Calculations on Fe6AlGe (P-6m2) (spins ferromagnetic) with DFT (PBEsol) yield a total magnetic moment per atom of 1.5 Bohr magnetons per atom. Calculations on Ti₄FeCu₃ (P4/mmm, no. 123) with r2SCAN meta-GGA (remark: doubtful) yield a total magnetic moment per atom of 0.3 Bohr magnetons per atom. With MS1, we obtain for Mn2BiSb3 (Fmm2) (on the lattice of Ti2BiSb3) a total magnetic moment per atom of 1.2 Bohr magnetons per atom. Calculations on Fe₅Ga₂Si (I4/mmm, no. 139) with DFT (PBEsol) yield a total magnetic moment per atom of 0.3 Bohr magnetons per atom. Calculations on SrEu₄Ag₅ (P4/mmm, no. 123) (on the lattice of SrCa4Ag5) with r2SCAN meta-GGA yield a total magnetic moment per atom of 2.9 Bohr magnetons per atom. With r2SCAN meta-GGA, we obtain for Co (Fm-3m) (-1% uniaxial strain along [001]) a total magnetic moment per atom of 1.9 Bohr magnetons per atom. Experiment gives unstrained Co (Fm-3m) a net moment of 1.75 μB/atom (extrapolated to 0 K, by extrapolation from cubic alloys). With DFT-LDA, we obtain for Hf₅CrN₆ (C2/m, no. 12) (remark: not the ground state) a total magnetic moment per atom of 0.2 Bohr magnetons per atom. Calculations on Cr₃Mg₄Al₄ (Cm, no. 8) (on the lattice of Cr3Al4In4) with DFT (PBEsol) yield a total magnetic moment per atom of 0.8 Bohr magnetons per atom. Calculations on eta-manganese(II) nitride (I4/mmm, no. 139) (spins alternating (110) planes) with r2SCAN meta-GGA yield a total magnetic moment per atom of 0.0 Bohr magnetons per atom. With SOGGA, we obtain for CoPt₄ (R3̄m, no. 166) (spins parallel) a total magnetic moment per atom of 0.5 Bohr magnetons per atom. Calculations on LaMnSiN (P4/nmm, no. 129) (spins alternating (001) planes) with HSE12 yield a total magnetic moment per atom of 0.0 Bohr magnetons per atom. Calculations on FeCo₂B (Pnma, no. 62) with TASK (remark: doubtful: the run may have ended in a false, metastable or unconverged electronic or spin state) yield a total magnetic moment per atom of 1.4 Bohr magnetons per atom. Calculations on CeAgCd₂ (Pm3̄m, no. 221) with DFT (PBEsol) yield a total magnetic moment per atom of 0.3 Bohr magnetons per atom. With r2SCAN meta-GGA, we obtain for CdLa₂MnO₆ (R3̄, no. 148) a total magnetic moment per atom of 0.3 Bohr magnetons per atom. Calculations on full-Heusler ZrCo₂Ga with rev-vdW-DF2+SOC yield a total magnetic moment per atom of 0.2 Bohr magnetons per atom. Calculations on ReFeGe (P63/mmc) with MGGAC yield a total magnetic moment per atom of 1.0 Bohr magnetons per atom. Calculations on MoCo (Pm3̄m, no. 221) (on the lattice of TiCo) with DFT (PBEsol) yield a total magnetic moment per atom of 0.9 Bohr magnetons per atom. With B3LYP, we obtain for CaMnO3 (Cmcm) a total magnetic moment per atom of 0.6 Bohr magnetons per atom. Calculations on Cr₃Co (Pm3̄n, no. 223) (-1.6% uniaxial strain along [001]) with r2SCAN meta-GGA yield a total magnetic moment per atom of 0.7 Bohr magnetons per atom. Calculations on Ni₇Cd (Fm3̄m, no. 225) (on the lattice of Ni7Zn) with TM (remark: doubtful) yield a total magnetic moment per atom of 0.4 Bohr magnetons per atom. Calculations on V₃Cr₂C₂N₃ (R3m, no. 160) with r2SCAN meta-GGA yield a total magnetic moment per atom of 0.7 Bohr magnetons per atom. Calculations on bcc iron (-0.8% uniaxial strain along [111]) with TPSS yield a total magnetic moment per atom of 2.2 Bohr magnetons per atom. Experimentally, unstrained Fe (bcc, Im-3m) has a saturation moment per atom of 2.2 μB (0 K). With DFT (PBEsol), we obtain for Hf₂FeCo₂ (Immm, no. 71) a total magnetic moment per atom of 0.5 Bohr magnetons per atom. With BLYP, we obtain for U3As4 (I-43d) a total magnetic moment per atom of 0.9 Bohr magnetons per atom. Experimentally, it has a saturation moment per atom of 0.733 μB (Th3P4 type).